First-principles data

| formula | space group | system | method | computed E$_g$ [eV] | observed |
|---|---|---|---|---|---|
| Be2CdZnTe3Se | Cm | (010) surface, 4.1 Å film | HSE06@PBE | 3.45 | - |
| AlGaInSb$_3$ | Imm2, #44 | - | HSE | 1.00 | - |
| Be$_3$STe$_2$ | Cc, #9 | - | GW (G₀W₀@PBE) | 2.85 | - |
| BiSb$_3$Se$_2$Te$_4$ | - | nanosheet | GGA-PBE | 0.84 | - |
| Al$_2$AsP (11-20) | P3m1, #156 | 9.9 Å thick layer | HSE06@PBE | 2.35 | - |
| FeNi (11-20) | P-6m2, #187 | 8.6 Å thick layer | GGA-PBE | 0.00 | - |
| LuTaO4 | P2/c | (001) surface, 7.9 Å film | GGA-PBE | 3.13 | - |
| AlBr$_3$ | C2/m, #12 | nanosheet, 3 layers thick | HSE06@PBE | 4.90 | - |
| As$_2$In$_3$N (100) | Imm2, #44 | 8.1 Å thick layer | GGA-PBEsol | 0.76 | - |
| chalcopyrite CuInS$_2$ (110) | I-42d, #122 | 7.8 Å thick layer | LDA | 0.70 | bulk CuInS2 (chalcopyrite, I-42d): band gap 1.5 eV |
| Pb3STe2 | P-3m1 | - | HSE03 | 0.94 | - |
| S$_3$Sn$_2$Te | Pm, #6 | - | PBE+D3(BJ) | 0.00 | - |
| C$_2$SiZr (11-20) | R3m, #160 | 6.6 Å thick layer | HSE | 1.43 | - |
| Pb5SeTe4 | R-3m | - | GGA-PBEsol | 0.54 | - |
| HfGeO4 | Cmmm | (100) surface, 6.5 Å film | GLLB-SC | 3.82 | - |
| Cd$_2$Mg$_2$S$_2$SeTe | Pm, #6 | - | PW91 | 0.89 | - |
| anatase TiO2 | I41/amd | (110) surface, 5.3 Å film | PBE+U | 3.48 | bulk TiO2 (anatase, I41/amd): band gap 3.3 eV |
| MoS$_6$W$_2$ | Cm, #8 | nanosheet, layer number N = 1 | HSE06@PBE | 2.45 | - |
| GeSi (100) | Pmma, #51 | film thickness: 3.9 Å, termination: H | HSEsol | 2.86 | Si0.5Ge0.5 (alloy, amorphous): optical gap 1.43 eV (film, hydrogenated a-Si,Ge:H, about 50 at.% Ge, magnetron sputtered, Tauc plot) |
| Cu$_2$Pt | I4/mmm, #139 | - | GGA-PBEsol | 0.00 | - |
| Ag$_3$Cl$_4$Li (100) | C2/m, #12 | 19.1 Å thick layer | GGA-PBEsol | 1.45 | - |
| wurtzite InN | P63mc | (10-10) surface, 6.1 Å film | HSEsol | 1.34 | bulk InN (P63mc): band gap 0.7 eV (300 K, direct) |
| Ge$_2$NiPt$_3$Si$_2$ | Pm, #6 | - | r²SCAN | 0.00 | - |
| TlI | Fm-3m | - | SCAN | 2.50 | TlI (Cmcm): band gap 2.8 eV |
| rock-salt ClLi | - | - | TPSS | 6.72 | band gap 9.5 eV (NaCl structure, approximate value) |
| HfTi | C2, #5 | - | GGA-PBEsol | 0.00 | - |
| AlO$_3$Y (11-20) | P3m1, #156 | 6.6 Å thick layer | HSE06@PBE | 5.16 | - |
| wurtzite MgTe | P63mc | (10-10) surface, 11.9 Å film | r2SCAN+D4 | 3.10 | bulk MgTe (β, wurtzite, P63mc): band gap 3.49 eV (direct) |
| GeSi$_3$Sn$_2$ (100) | I-4m2, #119 | film thickness: 8.3 Å, termination: H | GGA-PBEsol | 0.83 | - |
| CaH$_2$ (110) | Fm-3m, #225 | 22.8 Å thick layer | HSE | 1.29 | - |
| InS (010) | Pnnm, #58 | 5.3 Å thick layer | PBE+D3 | 0.00 | bulk InS (orthorhombic, Pnnm): band gap 2.11 eV (single crystal, 10 K, optical absorption) |
| TiPdSi2 | Pmn21 | (100) surface, 7.8 Å film | GGA-PBE | 0.00 | - |